Ta4PbCd3O14 (space group R-3m, No. 166) / HSE06 / theoretical band-gap energy 3.5 eV
PtPd2Ge2 (100) surface (space group Cmc2_1, No. 36), thickness t = 3.8 Å / r2SCAN / work function 4.8 eV
PtRhIr2 (space group P4/mmm, No. 123) / PBEsol / near-Fermi-level density of states (DOS, window half-width ≈ 0.4 eV) 1.284 states/eV per atom
Ga9Zr2Y (space group P4/mmm, No. 123), neutral C interstitial, 24-atom supercell, elemental reference states / LDA / defect formation enthalpy ΔH_f 2.0 eV
monoclinic gallium sesquisulfide, Sb-for-S substitution (site 1 of 3), 1 of 24 replaced / optB88-vdW / total magnetization of the cell 0.999 μ_B / maximum site-projected spin moment 0.505 μ_B
Li4Cs2AsSb (space group Pmm2, No. 25), neutral Sb vacancy, 32-atom supercell, elemental reference states / r2SCAN / defect formation enthalpy ΔH_f 4.1 eV
In3BP4 (space group Pmm2, No. 25) / PBEsol / transverse wave speed c_T in a polycrystalline solid 2.896 km s⁻¹ / θ_D^el 347.0 K
Pt2Nb (110) surface (space group I4/mmm, No. 139), thickness t = 9.6 Å / HSE06 (remark: doubtful) / work function 4.9 eV
Ga2NiRuLa (space group P4/nmm, No. 129) / PBEsol (remark: without LO-TO splitting) / maximum zone-center phonon frequency (no LO-TO splitting) 241 cm^-1
Ca2V2O7 (space group C2/m), (110) surface, 11.2 Å film / HSE06 / theoretical lowest direct bandgap 5.001 eV [experimental value: bulk Ca2V2O7 (P-1): band gap = 2.67 eV (powder, UV-visible absorption edge)]
V2ZnO4 (space group I4_1/amd, No. 141), Ta-for-vanadium substitution, 1 of 8 replaced / r2SCAN (remark: not the ground state) / near-Fermi-level density of states (DOS, window half-width ≈ 0.4 eV) 0.300 states/eV per atom / spin polarisation near the Fermi level 96.87 % / total magnetization of the cell 16 μ_B / maximum site-projected spin moment 2.000 μ_B
TiPd4Au3 (space group I4/mmm), neutral H interstitial, 32-atom cell / r2SCAN / maximum host-atom displacement 0.105 Å
CaP2O4H4 (space group C2/c, No. 15), neutral O vacancy (2-fold site), 44-atom supercell, elemental reference states / vdW-DF-C09 (remark: doubtful: it includes the strain energy of another functional's geometry) / defect formation enthalpy ΔH_f 4.0 eV
InVF3 (space group C2/m, No. 12) / PET-OMat-S (machine-learned potential) / volume per atom 20 Å^3/atom
ScGeSe (100) surface (space group P4/nmm, No. 129), thickness t = 7.3 Å / r2SCAN / E_vac − E_CBM 4.9 eV
ZnMnZr2 (space group P4/mmm, No. 123), neutral Mn vacancy, 32-atom supercell / HSE06 / near-Fermi-level density of states (DOS, window half-width ≈ 0.4 eV) 0.558 states/eV per atom